According to DFT (PBEsol), a selenium dopant on a nitrogen site in CN (Pnnm) (1 in every 32 substituted) has a ΔE$_{sub}$ of 8.9 eV. According to rVV10, Ta$_{3}$TeI$_{7}$ (P6$_{3}$mc) has a calculated lowest direct bandgap of 0.503 eV. According to rVV10, USeO5 (P21/m) has an a-axis lattice constant of 4.254 angstrom, a cell parameter along the b axis of 9.476 angstrom and a c of 5.356 angstrom. Experimentally, it has a = 5.408, b = 9.278, c = 4.255 Å (diffraction, on the paper's own axes). According to r2SCAN meta-GGA, Pt$_{5}$Ag$_{3}$ (Amm2) has a mean atomic volume of 16 Å³/atom.